Calculated properties

Formula & Space group & System & Functional & Remark & Result & lab value \\
\hline
MoReS$_{2}$Te$_{2}$ & Imm2 & neutral interstitial rhenium, relative to the pure elements, supercell of 24 atoms & r²SCAN+SOC & doubtful: it includes the strain energy of another functional's geometry & energy of formation 3.61 eV & - \\
cubic O$_{3}$SrTi & - & neutral vacant strontium site, relative to the pure elements, supercell of 40 atoms & WC & doubtful: it includes the strain energy of another functional's geometry & energy of formation 8.78 eV & - \\
wurtzite ILi & - & (10$\bar{1}$0) surface, 15.8 Å thick layer & PET-MAD-S 1.6+D3(BJ) (machine-learned potential) & - & surface energy per unit area 0.23 J m⁻² & - \\
ordered InP$_{0.75}$As$_{0.25}$ & R3m & substitutional aluminum impurity at the indium site (site 4 of 4), on 1 of 16 sublattice sites & DFT (PBE) & - & substitution energy -0.58 eV & - \\
AlAs$_{4}$B$_{3}$ & P$\bar{4}$3m & - & DFT (PBE) & - & V/N 16.3 A^3/atom & - \\
HfZrO4 & P21 & (100) surface, 10.2 Å film & DFT (PBE) & - & surface energy per unit area 1.49 J m⁻² & - \\
CoNiSi$_{4}$ & C2/m & (100) surface, 18.5 Å thick layer & DFT (r2SCAN) & doubtful: it includes the strain energy of another functional's geometry & surface energy per unit area 1.45 J m⁻² & - \\
TaW & Cmmm & - & DFT (PBE) & - & N(E) within ~0.2 eV of E$_{F}$ 0.766 states/eV per atom; mean Fermi speed 6.240 10⁵ m/s & - \\
trigonal BaSi2 & P-3m1 & (11-20) surface, 4.1 Å film & DFT (PBE) & - & E$_{vac}$ − E$_{F}$ 3.27 eV & - \\
ordered Cd$_{0.5}$Zn$_{0.5}$S$_{0.5}$Se$_{0.5}$ & R3m & (11$\bar{2}$0) surface, 12.0 Å thick layer & r²SCAN+D3(BJ) & - & surface energy per unit area 0.42 J m⁻² & - \\
ordered In$_{0.4}$Al$_{0.6}$As & I$\bar{4}$m2 & (100) surface, 8.3 Å thick layer & DFT (PBEsol) & - & ⟨d$_{NN}$⟩ 2.484 angstrom; slab thickness d between the centres of the outermost atoms 7.242 angstrom; shortest interatomic distance d$_{min}$ 2.428 angstrom & - \\
ordered Hf$_{0.75}$Zr$_{0.25}$Se$_{2}$ & C2/m & nanosheet, 1L & DFT (LDA) & - & calculated band-gap energy 0.40 eV & - \\
TiCrN2 & P4/mmm & - & SevenNet-0 (machine-learned potential) & - & heat of formation -1.13 eV/atom & - \\
WTiNbVO8 & Pm & - & PET-OMat-S (machine-learned potential) & - & V/N 11.6 A^3/atom & - \\
ordered In$_{0.5}$Ga$_{0.5}$N & P3m1 & (11$\bar{2}$0) surface, 10.1 Å thick layer & vdW-DF2 & - & CBM depth below vacuum 4.90 eV & - \\
ordered Sn$_{0.8}$Ge$_{0.2}$Se$_{0.2}$Te$_{0.8}$ & R3m & (11$\bar{2}$0) surface, 6.6 Å thick layer & DFT (PBE) & - & ⟨d$_{NN}$⟩ 2.801 angstrom; slab thickness d between the centres of the outermost atoms 4.383 angstrom; shortest interatomic distance d$_{min}$ 2.566 angstrom & - \\
chalcopyrite AgInSe$_{2}$ & I$\bar{4}$2d & substitutional zinc impurity at the silver site, 12.5% Zn doping & mBJ & - & calculated max. energy gap near E$_{F}$ 0.895 eV; calculated energy gap between occupied and unoccupied states 0.000 eV & undoped AgInSe2 (I-42d): band gap 1.2 eV (polycrystal, 295 K, optical transmittance) \\
HgPSe$_{3}$ & C2/c & nanosheet, 2 ML & PBE+D3(BJ) & - & energy of cleavage 0.36 J m⁻² & - \\
CdTeMoO6 & P-421m & sheet, 1 layer & DFT (PBEsol) & - & VBM depth below vacuum 7.91 eV & - \\
ordered Hf$_{0.5}$Ti$_{0.5}$GeTe$_{4}$ & Cm & nanosheet, 2 ML & optB88-vdW & - & VBM depth below vacuum 4.86 eV & - \\
ordered BiSbSe$_{1.5}$Te$_{1.5}$ & Cm & (010) surface, 6.3 Å thick layer & DFT (PBE) & - & VBM depth below vacuum 4.90 eV & - \\
rock salt CaTe & Fm$\bar{3}$m & (110) surface, 6.7 Å thick layer & DFT (LDA) & - & CBM depth below vacuum 3.28 eV & CaTe (Fm-3m): electron affinity 3.53 eV (temperature dependence of conductivity and thermionic emission) \\
demicheleite-(I) (BiSI) & Pnma & (010) surface, 4.2 Å film & HSE06@PBE & - & VBM depth below vacuum 6.87 eV & BiSI (Pnma): ionisation energy 6.1 eV (approximate, BiOI contamination on sample surface) \\
Li2AgCd & F-43m & (100) surface, 11.4 Å film & PBE+D3 & - & calculated band-gap energy 0.00 eV & - \\
CoPd & Fd$\bar{3}$m & (001) surface, 3.8 Å thick layer & PET-OMat-S (machine-learned potential) & - & surface energy per unit area 1.71 J m⁻² & - \\
Pb2ZrTiO6 & Amm2 & - & MACE-MPA-0+D3(BJ) (machine-learned potential) & without LO-TO splitting & highest-frequency Γ mode without LO–TO splitting 780 cm^-1 & - \\
CHf$_{3}$N$_{3}$Ti & P4mm & (110) surface, 6.8 Å thick layer & DFT (PBE) & - & E$_{vac}$ − E$_{F}$ 2.56 eV & - \\
RuNiSi2 & Pmn21 & (010) surface, 5.5 Å film & DFT (LDA) & doubtful: it includes the strain energy of another functional's geometry & surface energy per unit area 3.24 J m⁻² & - \\
Bi$_{2}$Sb$_{4}$Se$_{9}$ & - & nanosheet & optB88-vdW & - & CBM depth below vacuum 5.09 eV & - \\
Zr2CN & R-3m & (11-20) surface, 9.8 Å film & DFT (r2SCAN) & - & N(E) within ~0.2 eV of E$_{F}$ 0.374 states/eV per atom & - \\
AgF$_{4}$Li$_{3}$ & Im$\bar{3}$m & - & r²SCAN+rVV10 & - & calculated band-gap energy 2.43 eV & - \\
h-GaTe & - & - & MACE-MPA-0 (machine-learned potential) & doubtful: it includes the strain energy of another functional's geometry & heat of formation -0.39 eV/atom & GaTe (C2/m): formation enthalpy -78.8 kJ/mol, or -0.40835 eV/atom (298 K, calorimetry) \\